Calculated properties

Compound; Space group; measured; Functional; Remark; Bulk modulus [GPa]
inverse perovskite Sc3InN; -; -; DFT (LDA); -; 124
trigonal In3As2Sb; P3m1, #156; -; PET-OMAD-S (machine-learned potential); -; 47
rhombohedral Zr6CN3; R3, #146; -; DFT (PBE); -; 191
β-brass (CuZn); Pm-3m; bulk modulus = 116.1 GPa (298 K, adiabatic, from single-crystal elastic constants, ultrasonic); DFT (PBE); -; 112
monoclinic Al6N5P; Cm, #8; -; MACE-MPA-0 (machine-learned potential); -; 159
orthorhombic PbCdSSe; Pmm2, #25; -; PET-OMat-S (machine-learned potential); -; 29
monoclinic Ag5CuIn2; Pm, #6; -; PET-MAD-S 1.6 (machine-learned potential); -; 83
monoclinic MnBiS2Cl; C2/m, #12; -; SevenNet-0 (machine-learned potential); -; 35
Au; Fm-3m; bulk modulus = 169 GPa (polycrystal, hard-drawn); CHGNet 0.3.0 (machine-learned potential); -; 107
GaAlAs2; P-4m2; -; DFT (PBEsol); -; 71
Cd2Hg2S3Te; P3m1; -; DFT (PBE); -; 45
cubic Ta3SiC4; P-43m, #215; -; PET-OMAD-S (machine-learned potential); -; 220
hexagonal AgMgBO3; P6_3/mmc, #194; -; DFT (PBEsol); -; 127
hexagonal MoSn2; P6_222, #180; -; MACE-MPA-0 (machine-learned potential); -; 96
monoclinic HfZrN2; C2/m, #12; -; PET-OMat-S (machine-learned potential); -; 243
trigonal Ta7CrN8; P-3m1, #164; -; SevenNet-l3i5 (machine-learned potential); -; 303
orthorhombic Ag2CuSn; Pmm2, #25; -; DFT (LDA); -; 121
trigonal copper indium selenide; P3m1, #156; CuInSe2 (I-42d): bulk modulus = 75 GPa; DFT (PBE); -; 49
trigonal Mn2CoO3; P-3m1, #164; -; rigid-ion Morse (force field); doubtful: it relaxed to a cell whose proportions differ from the given one's by over 8%; 138
monoclinic Pt2Ni2GeSi3; Pm, #6; -; PET-OMat-S (machine-learned potential); -; 160
BC8 elemental silicon; -; bulk modulus = 117 GPa (Si-III (bc8), pressure derivative fixed at 5, compression); DFT (LDA); -; 92
tetragonal VGeSi; I4mm, #107; -; PET-OMat-S (machine-learned potential); -; 150
monoclinic YSc2AlN4; Cm, #8; -; PET-OMAD-S (machine-learned potential); -; 177
zincblende indium mononitride; -; InN (P63mc): bulk modulus = 125.5 GPa (powder, x-ray diffraction in a diamond-anvil cell); DFT (r2SCAN); -; 139